Simulation summary

Nb₄Mn₂In₅ (space group P2/m) by r²SCAN => magnetic moment 0.00 μB/atom
TiCl₂ (space group Pc) by r2SCAN+U+rVV10 => magnetic moment 0.00 μB/atom
MgZr2Co3 (space group P4/mmm) by r²SCAN => magnetic moment 0.00 μB/atom
Ba₂MnPt₃Sb₄ (space group P-4m2) by r2SCAN+rVV10 => magnetic moment 0.41 μB/atom
Fe₂Co₃Pt₂ (space group C2/m) by r²SCAN => magnetic moment 1.77 μB/atom
Rb₂UAs₂S₆ (space group C2/m) by r2SCAN+rVV10 => magnetic moment 0.00 μB/atom
CrNpF₆ (space group R-3) by r2SCAN+U => magnetic moment 0.88 μB/atom
EuZn₂Sb₂ (space group P-3m1) by r2SCAN+rVV10 => magnetic moment 1.40 μB/atom [lab value: saturation moment per atom 1.44 μB (trigonal CaAl2Si2-type, single crystal, in a saturating field, 2 K, SQUID magnetometry)]
ScZr₂Fe₉ (space group R-3m) by r²SCAN => magnetic moment 1.51 μB/atom
Sc₂HfAl₃ (space group Imma) by r²SCAN => magnetic moment 0.13 μB/atom
ZnCrF₅ (space group C2/c) by r2SCAN+U => magnetic moment 0.43 μB/atom
RuSi₆₄ (space group P-43m) by r²SCAN => magnetic moment 0.00 μB/atom